Na₃GaP₂O₈ (C2/m, #12)
functional: PBEsol
atomic volume: 11 Å³ per atom
experiment: Na3GaP2O8 (P-1): volume = 12.20 Å³/atom (293 K, diffraction)

CuAu-I ordered In₀.₅Ga₀.₅As (P4̄m2, #115)
functional: PET-OMat-S+D3(BJ) (machine-learned potential)
atomic volume: 26 Å³ per atom

Ni₆BSn₂ (Fm3̄m, #225)
functional: PBEsol
formation energy: -0.3 eV/atom

ordered NbTe₁.₂₅S₀.₇₅ (Cm, #8)
functional: r2SCAN+D3(BJ)
atomic volume: 24 Å³ per atom

HfTiMnNi (P4mm, #99)
functional: r2SCAN+rVV10
formation energy: -0.3 eV/atom

KLu₂TaO₆ (C2/m, #12)
functional: r2SCAN
formation energy: -3.3 eV/atom

ordered CuHgScTe₀.₅S₂.₅ (P1, #1)
functional: r2SCAN
atomic volume: 24 Å³ per atom

Zn₃Al₂S₅Se (R3, #146), -1% biaxial strain in the (0001) plane
functional: r2SCAN
remark: without LO-TO splitting
highest-frequency Γ mode without LO–TO splitting: 441 cm⁻¹

HfRuNiSi2 (I-4m2)
functional: MACE-MPA-0 (machine-learned potential)
formation energy: -0.7 eV/atom

D022 NbAl3 (I4/mmm), -1.5% uniaxial strain along [100]
functional: PBEsol
lowest optical phonon frequency at Γ (imaginary shown as negative): 174.8 cm⁻¹

Mg₃RhCu₂ (P4/mmm, #123)
functional: PET-OMAD-S (machine-learned potential)
G_VRH: 40.87 GPa
Young's modulus E in the Hill approximation: 105.3 GPa
single-crystal elastic constant C11: 116.6 GPa
single-crystal elastic constant C12: 70.58 GPa
single-crystal elastic constant C13: 69.51 GPa
single-crystal elastic constant C33: 98.60 GPa

InGa₂Sb₃ (Cmc2₁, #36)
functional: AK13
CBM effective mass: 0.03 m_e

AlVO₄ (F4̄3m, #216)
functional: LDA
computed direct gap Eg,dir: 3.633 eV

MnFePt₂Ni₄ (C222, #21)
functional: PET-OMat-S (machine-learned potential)
bulk elastic modulus: 44 GPa

Na₃Sr₃AsSb₂ (P6̄2m, #189), on the lattice of Na3Ba3AsSb2
functional: PBEsol
remark: without LO-TO splitting
highest-frequency Γ mode without LO–TO splitting: 176 cm⁻¹

LiNi (R-3m)
functional: vdW-DF-C09
remark: doubtful: the average over energy may be far from the value at the Fermi level itself, and can even change the other way
N(E) within ~0.2 eV of EF: 0.950 states/eV per atom

YAgSSe (P2₁, #4)
functional: PET-MAD-S 1.6 (machine-learned potential)
formation energy: -1.5 eV/atom

CaPtAl (P4/nmm)
functional: r2SCAN
N(E) within ~0.2 eV of EF: 0.499 states/eV per atom
Drude plasma energy ħω_p averaged over directions: 5.321 eV
in-plane Drude plasma frequency: 6.212 eV
ħω_p,c: 2.787 eV
direction-averaged resistivity scaling figure of merit (ρ0λ): 11.91 10⁻¹⁶ Ω m²
resistivity–mean free path product in the basal plane: 8.874 10⁻¹⁶ Ω m²

ordered HgS₀.₂Se₀.₂Te₀.₆ (R3m, #160)
functional: SevenNet-l3i5 (machine-learned potential)
formation energy: -0.1 eV/atom

NiCuAl (Cmcm), +2.4% biaxial strain in the (010) plane
functional: HSE06
computed band gap: 0.0 eV

C11b FeAl₂
functional: RPA@r2SCAN
formation energy: -0.3 eV/atom
experiment: FeAl2 (P-1): formation enthalpy = -18.9 kcal/mol, or -0.273 eV/atom (298 K)

RhCu5 (P4/mmm), on the lattice of AuCu5
functional: r2SCAN
ρab (phonon-limited, 300 K): 10.61 micro-ohm cm
c-axis resistivity due to electron-phonon scattering at 300 K: 14.93 micro-ohm cm
EPC constant λ: 0.317
300 K electron mean free path: 9.563 nm

Nb₂C (P3̄m1, #164), +2.4% biaxial strain in the (10-10) plane, other dimensions held
functional: SevenNet-0 (machine-learned potential)
strain energy: 22.84 meV/atom
average in-plane stress (σxx + σyy)/2 (tensile > 0): 9.922 GPa

NbRu₃Co₂ (P6̄m2, #187)
functional: PBEsol
remark: without LO-TO splitting
highest-frequency Γ mode without LO–TO splitting: 292 cm⁻¹

Pd₃NiZn₂ (P4/mmm, #123)
functional: PBEsol
atomic volume: 13 Å³ per atom

ordered CsK₀.₅Rb₀.₅Te (P4̄m2, #115)
functional: PBEsol
formation energy: -1.0 eV/atom

LaYO₄ (Cm, #8)
functional: OFR2
CBM effective mass: 1.32 m_e

MgSiO₃ (P2₁/m, #11)
functional: r2SCAN+rVV10
atomic volume: 11 Å³ per atom
experiment: MgSiO3 (Pbca): volume = 10.39 Å³/atom (diffraction)

MoIrGe (F4̄3m, #216)
functional: HISS+SOC
N(E) within ~0.2 eV of EF: 0.634 states/eV per atom
mean Fermi velocity ⟨vF⟩: 4.014 10⁵ m/s

BaNiZnCl₆ (P312, #149)
functional: PBEsol
atomic volume: 25 Å³ per atom

Pb₂CdSnTe₄ (R3m, #160)
functional: HSE06
atomic volume: 32 Å³ per atom

Nb₅Si (Cmmm, #65)
functional: r2SCAN
density: 7.925 g/cm³
mean nearest-neighbour (NN) spacing: 2.780 Å
unit cell dimension a: 4.369 Å
b-axis length: 13.58 Å
cell parameter along the c axis: 3.480 Å
avg. NN distance at the Si site (14 neighbors): 2.977 Å